How well do first-principles methods describe α-quartz GeO2 (P3221)?

### C33
| source | value | notes |
|---|---|---|
| measured | 118 GPa | single crystal, Brillouin scattering |
| GGA-PBE | 95.05 GPa | calculated |
| PET-OMAD-S (machine-learned potential) | 101.4 GPa | calculated |
| MACE-MPA-0 (machine-learned potential) | 102.5 GPa | calculated |
| r²SCAN | 111.4 GPa | calculated |
| rigid-ion Morse (force field) | 36.95 GPa | calculated |
| PET-OMat-S (machine-learned potential) | 96.18 GPa | calculated |
| SevenNet-0 (machine-learned potential) | 95.04 GPa | calculated |
| SevenNet-l3i5 (machine-learned potential) | 96.8 GPa | calculated |
| LDA | 128.4 GPa | calculated |
| GGA-PBEsol | 102.8 GPa | calculated |

### C44
| source | value | notes |
|---|---|---|
| measured | 37 GPa | single crystal, Brillouin scattering |
| measured | 38.6 GPa | single crystal, Brillouin scattering |
| SevenNet-l3i5 (machine-learned potential) | 33.57 GPa | calculated |
| LDA | 25.33 GPa | calculated |
| rigid-ion Morse (force field) | 19.76 GPa | calculated |
| GGA-PBEsol | 31.66 GPa | calculated |
| SevenNet-0 (machine-learned potential) | 32.28 GPa | calculated |
| PET-OMat-S (machine-learned potential) | 34.72 GPa | calculated |
| PET-OMAD-S (machine-learned potential) | 31.31 GPa | calculated |
| GGA-PBE | 32.21 GPa | calculated |
| MACE-MPA-0 (machine-learned potential) | 31.98 GPa | calculated |
| r²SCAN | 34.63 GPa | calculated |

### Bulk modulus
| source | value | notes |
|---|---|---|
| measured | 26.5 GPa | quartz structure, isothermal, fitted pressure derivative 16.8, static compression |
| measured | 39.1 GPa | quartz structure, isothermal, neutron diffraction compression |
| PET-OMat-S (machine-learned potential) | 37.6 GPa | calculated |
| MACE-MPA-0 (machine-learned potential) | 41.15 GPa | calculated |
| SevenNet-l3i5 (machine-learned potential) | 38.85 GPa | calculated |
| r²SCAN | 41.3 GPa | calculated |
| GGA-PBE | 37.77 GPa | calculated |
| PET-OMAD-S (machine-learned potential) | 35.74 GPa | calculated |
| LDA | 47.46 GPa | calculated |
| rigid-ion Morse (force field) | 9.88 GPa | calculated |
| GGA-PBEsol | 37.68 GPa | calculated |
| SevenNet-0 (machine-learned potential) | 34.96 GPa | calculated |

### Longitudinal speed of sound
| source | value | notes |
|---|---|---|
| measured | 4.1 km/s | α-quartz, polycrystal |
| GGA-PBE | 4.233 km/s | calculated |
| rigid-ion Morse (force field) | 3.321 km/s | calculated |
| r²SCAN | 4.264 km/s | calculated |
| PET-OMat-S (machine-learned potential) | 4.299 km/s | calculated |
| GGA-PBEsol | 4.091 km/s | calculated |
| SevenNet-l3i5 (machine-learned potential) | 4.274 km/s | calculated |
| PET-OMAD-S (machine-learned potential) | 3.997 km/s | calculated |
| SevenNet-0 (machine-learned potential) | 4.14 km/s | calculated |
| MACE-MPA-0 (machine-learned potential) | 4.336 km/s | calculated |

### C11
| source | value | notes |
|---|---|---|
| measured | 64 GPa | single crystal, Brillouin scattering |
| measured | 68.1 GPa | single crystal, Brillouin scattering |
| PET-OMAD-S (machine-learned potential) | 53.32 GPa | calculated |
| SevenNet-0 (machine-learned potential) | 55.6 GPa | calculated |
| GGA-PBEsol | 56.78 GPa | calculated |
| rigid-ion Morse (force field) | 49.6 GPa | calculated |
| MACE-MPA-0 (machine-learned potential) | 62.56 GPa | calculated |
| LDA | 61.12 GPa | calculated |
| r²SCAN | 62.08 GPa | calculated |
| PET-OMat-S (machine-learned potential) | 60.93 GPa | calculated |
| GGA-PBE | 58.66 GPa | calculated |
| SevenNet-l3i5 (machine-learned potential) | 59.67 GPa | calculated |

### Transverse speed of sound
| source | value | notes |
|---|---|---|
| measured | 2.55 km/s | α-quartz, polycrystal |
| GGA-PBE | 2.482 km/s | calculated |
| SevenNet-l3i5 (machine-learned potential) | 2.54 km/s | calculated |
| PET-OMat-S (machine-learned potential) | 2.617 km/s | calculated |
| SevenNet-0 (machine-learned potential) | 2.524 km/s | calculated |
| GGA-PBEsol | 2.43 km/s | calculated |
| r²SCAN | 2.523 km/s | calculated |
| MACE-MPA-0 (machine-learned potential) | 2.539 km/s | calculated |
| PET-OMAD-S (machine-learned potential) | 2.384 km/s | calculated |
| rigid-ion Morse (force field) | 2.479 km/s | calculated |